crystal & space group & system & theory & remark & result & measured \\
\hline
N$_5$Ta$_8$ & Cmmm, orthorhombic & - & PBE & - & density of states within about 0.4 eV of the Fermi level 0.470 states/eV per atom & - \\
C$_2$N$_3$Zr$_5$ & R$\bar{3}$m, rhombohedral & - & PET-OMat-S (machine-learned potential) & - & bulk modulus 229 GPa & - \\
RuSi2 & Fm-3m & - & rSCAN & - & density of states within about 0.2 eV of the Fermi level 0.695 states/eV per atom; mean Fermi velocity 6.088 10⁵ m/s & - \\
YGaAl2N4 & P3m1 & on the lattice of InGaAl2N4 & HSE06 & - & calculated smallest direct gap 3.740 eV & - \\
ordered PbHf$_{0.5}$Ti$_{0.5}$O$_3$ & P4mm, tetragonal & - & PBEsol+U & - & electron effective mass 0.31 electron masses & - \\
RbLuSe2 & R-3m & +4.5% shear strain between [11-20] and [1-100] & SevenNet-0 (machine-learned potential) & without LO-TO splitting & highest zone-center phonon 159 cm⁻¹ & - \\
ordered Sn$_{0.375}$Ge$_{0.625}$ & Pm, monoclinic & at 2 GPa & r2SCAN+D3(BJ) & - & density of states within about 0.4 eV of the Fermi level 0.044 states/eV per atom & - \\
O$_6$SnSr$_2$Zr & P4/mmm, tetragonal & - & PBE+U & - & calculated band gap 2.41 eV & - \\
CrFeNi$_2$ & Pmmm, orthorhombic & - & SevenNet-l3i5 (machine-learned potential) & - & shear modulus (Hill average) 86.54 GPa; Young's modulus (Hill average) 229.6 GPa & - \\
Ge$_2$InSbTe$_5$ & P3m1, trigonal & - & r2SCAN+rVV10 & - & volume 29.5 Å³ per atom & - \\
NbO$_6$Sr$_2$Zr & P4/mmm, tetragonal & at 8 GPa & PBEsol & - & density of states within about 0.2 eV of the Fermi level 0.208 states/eV per atom & - \\
SrPbHfTiO6 & Pmm2 & -1.2% uniaxial strain along [100] & B3LYP & - & calculated band gap 4.07 eV & - \\
ordered HgS$_{0.6}$Se$_{0.4}$ & R3m, rhombohedral & - & MACE-MPA-0 (machine-learned potential) & without LO-TO splitting & highest zone-center phonon 248 cm⁻¹ & - \\
ordered Cd$_{0.8}$Zn$_{0.2}$Se & Imm2, orthorhombic & - & PET-MAD-S 1.6 (machine-learned potential) & - & shear modulus (Hill average) 17.46 GPa; Young's modulus (Hill average) 46.92 GPa & - \\
Br$_3$N$_3$Ni$_2$Sc$_2$ & P$\bar{6}$m2, hexagonal & - & PBE & - & volume 16.9 Å³ per atom & - \\
ordered TaReS$_{2.5}$Te$_{1.5}$ & Cm, monoclinic & - & PBE+D3(BJ) & - & volume 20.3 Å³ per atom & - \\
CuO$_2$Sn & - & freestanding sheet & PET-OMAD-S (machine-learned potential) & without LO-TO splitting & highest zone-center phonon 562 cm⁻¹ & - \\
wurtzite cadmium telluride & P6$_3$mc, hexagonal & - & TPSS & - & volume 36.1 Å³ per atom & CdTe (F-43m): volume 34.01 Å³/atom (diffraction) \\
HfO$_8$Ta$_3$ & Pmmm, orthorhombic & - & SevenNet-l3i5 (machine-learned potential) & - & volume 12.2 Å³ per atom & - \\
Al$_3$FeLu$_2$ & R$\bar{3}$m, rhombohedral & - & PBE & - & volume 18.4 Å³ per atom & - \\
silica (SiO$_2$) & P6$_3$22, hexagonal & +1.2% biaxial strain in the (0001) plane & HSE06@PBE & - & calculated smallest direct gap 7.236 eV & unstrained SiO2 (P42/mnm): optical gap 8.75 eV (single crystal, 290 K, optical absorption threshold) \\
ordered Hf$_{0.5}$Zr$_{0.5}$N & P$\bar{6}$m2, hexagonal & -1.6% biaxial strain in the (0001) plane & PET-OMat-S (machine-learned potential) & - & volume 11.7 Å³ per atom & - \\
BiIn$_2$Sb & P4mm, tetragonal & -2.4% biaxial strain in the (110) plane & LDA & - & mean in-plane stress, positive in tension -1.523 GPa & - \\
As$_4$OsRu & P2/m, monoclinic & +1.5% uniaxial strain along [001], other dimensions held & PBE & - & calculated smallest direct gap 0.725 eV & - \\
cerium antimonide (CeSb) & Fm$\bar{3}$m, cubic & - & TPSS & doubtful: the cell isn't fully relaxed & magnetic moment 0.42 μB per atom & saturation moment per atom 1 μB (field-aligned paramagnetic phase above the 1/3 plateau, single crystal, SQUID magnetometry) \\
wurtzite InP & P63mc & - & PBE & - & formation energy -0.23 eV per atom & InP (F-43m): formation enthalpy -22 kcal/mol \\
CuIn$_2$PS$_2$ & I$\bar{4}$m2, tetragonal & at 3 GPa & HSE06 & - & calculated smallest direct gap 1.139 eV & - \\
FeMn$_2$Te$_3$ & R32, rhombohedral & -0.75% biaxial strain in the (0001) plane & PBE & - & density of states within about 0.4 eV of the Fermi level 1.013 states/eV per atom; spin polarisation near the Fermi level -39.65 %; largest spin moment on one atom 3.608 μB; energy relative to the unstrained cell 0.562 meV/atom; mean in-plane stress, positive in tension -0.597 GPa & - \\
NbO$_4$W & P$\bar{6}$m2, hexagonal & -1% biaxial strain in the (0001) plane & r2SCAN+D3(BJ) & - & density of states within about 0.2 eV of the Fermi level 0.428 states/eV per atom & - \\
N$_8$Si$_3$Zr$_3$ & P$\bar{6}$, hexagonal & - & LDA & - & calculated smallest direct gap 2.056 eV & - \\
PtSSe & - & freestanding sheet, +4.8% biaxial strain in its plane & PBEsol & doubtful & ionization energy 5.95 eV & - \\
W4Se7Te & P3m1 & +2% biaxial strain in the (0001) plane & PET-OMAD-S+D3(BJ) (machine-learned potential) & - & volume 19.9 Å³ per atom & - \\